PBEsol run on cubic BaPbO3 finished: a-axis length = 4.294 Å, ρ_calc = 8.235 g/cm³, average nearest-neighbor distance = 2.325 Å; vs observed: a = 4.273 Å (cubic perovskite), density 8.3 g/cm³ (perovskite)
PBE run on LaNiLi in P-62m, [0001] axis strained uniaxially by -2.4% finished: a-axis length = 7.359 Å, cell parameter along the c axis = 3.967 Å, ρ_calc = 5.477 g/cm³, average nearest-neighbor distance = 2.795 Å, minimum first-shell distance around La = 2.979 Å, distance from lanthanum to the furthest atom in its first coordination sphere = 3.321 Å
r2SCAN run on La2LuAlO6 in C2/m, [010] axis strained uniaxially by -3.6% finished: a-axis length = 9.776 Å, unit cell dimension b = 5.414 Å, cell parameter along the c axis = 5.732 Å, ρ_calc = 7.612 g/cm³, average nearest-neighbor distance = 2.034 Å, minimum first-shell distance around O = 1.880 Å
PBE run on paraelectric SnPS3 finished: a-axis length = 6.626 Å, unit cell dimension b = 7.705 Å, cell parameter along the c axis = 11.44 Å, ρ_calc = 3.364 g/cm³, average nearest-neighbor distance = 2.186 Å, angle between the a and c axes of the conventional cell = 123.8 degrees; vs observed: SnPS3 (monoclinic, second modification): density 3.56 g/cm³
PBE run on Sc4InAl2N7 in R3m, [1-100] axis strained uniaxially by -0.75% finished: a-axis length = 3.129 Å, cell parameter along the c axis = 53.43 Å, ρ_calc = 4.888 g/cm³, average nearest-neighbor distance = 2.179 Å, minimum first-shell distance around N = 2.115 Å, distance from nitrogen to the furthest atom in its first coordination sphere = 2.303 Å
PBE run on 2H-SiC, +0.5% biaxial strain parallel to (0001) finished: a-axis length = 3.107 Å, cell parameter along the c axis = 5.069 Å, ρ_calc = 3.142 g/cm³, average nearest-neighbor distance = 1.900 Å, minimum first-shell distance around C = 1.900 Å, distance from carbon to the furthest atom in its first coordination sphere = 1.908 Å; vs observed: unstrained SiC (2H wurtzite, P63mc): a = 3.079, c = 5.053 Å (single crystal, X-ray diffraction); unstrained SiC (α (2H), P63mc): density 3.18 g/cm³ (single crystal, whiskers)
PBEsol run on SnGe3O8 in Immm, +0.8% uniaxial strain along [010] finished: a-axis length = 5.929 Å, unit cell dimension b = 6.395 Å, cell parameter along the c axis = 6.451 Å, ρ_calc = 6.308 g/cm³, average nearest-neighbor distance = 1.906 Å, minimum first-shell distance around O = 1.882 Å
PBE+U run on Ni2S3O9 in P63/m finished: a-axis length = 7.843 Å, cell parameter along the c axis = 7.528 Å
rev-vdW-DF2 run on NbWS3Se in P3m1 finished: a-axis length = 3.280 Å, cell parameter along the c axis = 12.38 Å, ρ_calc = 6.507 g/cm³, average nearest-neighbor distance = 2.467 Å
PBEsol run on TiNbSi2 in Immm, +0.5% biaxial strain parallel to (001) finished: a-axis length = 3.554 Å, unit cell dimension b = 4.497 Å, cell parameter along the c axis = 7.466 Å, ρ_calc = 5.480 g/cm³, average nearest-neighbor distance = 2.565 Å, minimum first-shell distance around Si = 2.553 Å
PBE+D3(BJ) run on W2Re2S4TeSe3 in Pm finished: a-axis length = 5.614 Å, unit cell dimension b = 3.217 Å, cell parameter along the c axis = 12.60 Å, ρ_calc = 8.999 g/cm³, average nearest-neighbor distance = 2.448 Å, angle between the a and c axes of the conventional cell = 90.32 degrees
PBE run on wurtzite MgTe, +1% biaxial strain parallel to (0001) finished: a-axis length = 4.653 Å, cell parameter along the c axis = 7.437 Å, ρ_calc = 3.618 g/cm³, average nearest-neighbor distance = 2.825 Å, minimum first-shell distance around Mg = 2.825 Å, distance from magnesium to the furthest atom in its first coordination sphere = 2.831 Å; vs observed: unstrained MgTe (wurtzite (B4), P63mc): a = 4.53, c = 7.36 Å; unstrained MgTe (wurtzite, P63mc): density 3.86 g/cm³ (calculated density)
PBEsol run on W3MoRu2 in Amm2, at 8 GPa finished: a-axis length = 3.835 Å, unit cell dimension b = 3.843 Å, cell parameter along the c axis = 11.90 Å, ρ_calc = 16.08 g/cm³, average nearest-neighbor distance = 2.672 Å, minimum first-shell distance around Ru = 2.672 Å
r2SCAN run on B1 AgBr finished: a-axis length = 5.783 Å, ρ_calc = 6.447 g/cm³, average nearest-neighbor distance = 2.892 Å, minimum first-shell distance around Ag = 2.892 Å, distance from silver to the furthest atom in its first coordination sphere = 2.892 Å; vs observed: a = 5.77 Å (fcc), density 6.473 g/cm³ (bromyrite, 298 K)
PBE run on ReSTe in F-43m finished: a-axis length = 10.18 Å, ρ_calc = 8.705 g/cm³, average nearest-neighbor distance = 2.508 Å, minimum first-shell distance around Te = 2.830 Å, distance from tellurium to the furthest atom in its first coordination sphere = 2.830 Å; vs observed: a = 10.044 Å (296 K, diffraction)
PBE run on ordered Ga0.5Al0.5N in P4/mmm, [001] axis strained uniaxially by -2% finished: a-axis length = 2.973 Å, cell parameter along the c axis = 4.096 Å, ρ_calc = 5.719 g/cm³, average nearest-neighbor distance = 2.048 Å, minimum first-shell distance around Ga = 2.048 Å, distance from gallium to the furthest atom in its first coordination sphere = 2.102 Å
PBEsol run on Ba2ZrPbO6 in Fm-3m, +2% biaxial strain parallel to (111) finished: a-axis length = 8.520 Å, ρ_calc = 7.191 g/cm³, average nearest-neighbor distance = 2.271 Å, minimum first-shell distance around Ba = 2.968 Å, distance from barium to the furthest atom in its first coordination sphere = 3.047 Å, relative change in the (111) interplanar spacing = -1.501 %
PBE run on HfWO4 in Pc, -2.25% biaxial strain parallel to (100) finished: a-axis length = 5.320 Å, unit cell dimension b = 4.818 Å, cell parameter along the c axis = 5.395 Å, ρ_calc = 10.34 g/cm³, average nearest-neighbor distance = 1.988 Å, minimum first-shell distance around Hf = 2.020 Å
PBE run on MgCd2ZnTe4 in Cm, -1% biaxial strain in the (001) plane finished: a-axis length = 15.05 Å, unit cell dimension b = 4.535 Å, cell parameter along the c axis = 8.031 Å, ρ_calc = 5.065 g/cm³, average nearest-neighbor distance = 2.755 Å, minimum first-shell distance around Cd = 2.835 Å
PBEsol run on ordered Ge0.625Si0.375 in P3m1 finished: a-axis length = 3.943 Å, cell parameter along the c axis = 25.87 Å, ρ_calc = 4.265 g/cm³, average nearest-neighbor distance = 2.407 Å, minimum first-shell distance around Ge = 2.395 Å, distance from germanium to the furthest atom in its first coordination sphere = 2.473 Å
PBEsol run on half-Heusler ScAuSn in F-43m finished: a-axis length = 6.419 Å, ρ_calc = 9.056 g/cm³, average nearest-neighbor distance = 2.780 Å; vs observed: a = 6.422 Å (MgAgAs type, X-ray powder diffraction)
PBEsol run on Ge5SSe2Te2 in Cm finished: a-axis length = 7.106 Å, unit cell dimension b = 3.994 Å, cell parameter along the c axis = 16.32 Å, ρ_calc = 5.844 g/cm³, average nearest-neighbor distance = 2.661 Å, angle between the a and c axes of the conventional cell = 97.42 degrees
PBE+D3(BJ) run on Hf2SSe3 in P-3m1, -1% biaxial strain in the (0001) plane finished: a-axis length = 3.648 Å, cell parameter along the c axis = 24.10 Å, ρ_calc = 7.483 g/cm³, average nearest-neighbor distance = 2.615 Å, minimum first-shell distance around Hf = 2.533 Å, distance from hafnium to the furthest atom in its first coordination sphere = 2.667 Å
PBE run on RbInZr2O6 in I-42m finished: a-axis length = 5.747 Å, cell parameter along the c axis = 8.318 Å, ρ_calc = 5.787 g/cm³, average nearest-neighbor distance = 2.200 Å, minimum first-shell distance around Rb = 2.847 Å, distance from rubidium to the furthest atom in its first coordination sphere = 3.134 Å